At the SCAN level, PdCo3 [P4/mmm] shows a net magnetic moment of 1.48 μB/atom.
At the PET-OMat-S (machine-learned potential) level, trigonal HfSi5C3Ge3 [P3m1] shows a lowest optical phonon at the zone centre (negative if imaginary) of -80.79 cm⁻¹.
According to DFT-LDA, orthorhombic GeSi3O8 [Immm] has a mean electron effective mass of 0.46 m_e.
According to SevenNet-l3i5 (machine-learned potential), Co2Ni2VSi3 [Pm] has a bulk modulus of 178 GPa.
According to DFT (PBE), orthorhombic Na6Cl5Br [Cmmm] (biaxial ε∥ = -1%, (010) plane) has a lowest optical phonon at the zone centre (negative if imaginary) of 61.03 cm⁻¹, a mean electronic relative permittivity of 2.555 and a long-wavelength refractive index (mean over directions) of 1.598.
According to DFT (PBEsol), rhombohedral MnCuS2 [R-3m] (remark: not the ground state; doubtful: it includes the strain energy of another functional's geometry) has a formation energy of -0.43 eV/atom.
At the DFT (PBE) level, an isolated sheet of Sb2Te3 shows a mean electron effective mass of 0.11 m_e.
According to LAK, tetragonal Au2Ti [I4/mmm] (remark: doubtful: it includes the strain energy of another functional's geometry) has a formation energy of -0.31 eV/atom.
When In0.5Ga0.5N (alloy, wurtzite, P63mc) is measured, the band gap is 1.75 eV (film, 295 K, optical absorption). According to MS2, GaInN2 [Pm] has a computed band gap of 0.59 eV.
At the MACE-MPA-0+D3(BJ) (machine-learned potential) level, a sheet of GaS shows a mean in-plane Young's modulus of the sheet of 85.34 N/m.
As measured, Sr2TiO4 (I4/mmm) at ambient pressure has a volume of 13.58 Å³/atom (diffraction). At the DFT (PBE) level, Ruddlesden-Popper Sr2TiO4 [I4/mmm] (at 15 GPa) shows a volume of 12.7 Å³/atom.
At the DFT (PBEsol) level, monoclinic VW3O8 [C2/m] shows a formation energy of -2.10 eV/atom.
According to DFT-LDA, Sr2HfZrO6 [I4/m] (+1.6% biaxial strain in the (001) plane) (remark: doubtful) has a hole mass (harmonic mean over directions) of 2.342 m_e.
At the DFT (PBE) level, an isolated sheet of Bi5SbS9 (strained +2% along both in-plane axes) shows a mean distance to the nearest neighbour of 2.756 Å, a height between the outermost atoms of 6.475 Å, a shortest distance from Sb to its first shell of neighbours of 2.582 Å and a longest distance from Sb to its first shell of neighbours of 2.582 Å.
According to RPBE, trigonal Al2NP [P3m1] (biaxial ε∥ = +1.2%, (0001) plane) has an energy relative to the unstrained cell of 2.864 meV/atom and a mean in-plane stress, positive in tension of 2.495 GPa.
At the PET-OMAD-S+D3(BJ) (machine-learned potential) level, monoclinic Hg2Cd2STe3 [Pm] (biaxial ε∥ = -2.4%, (100) plane) shows an energy relative to the unstrained cell of 3.912 meV/atom and a mean in-plane stress, positive in tension of -0.860 GPa.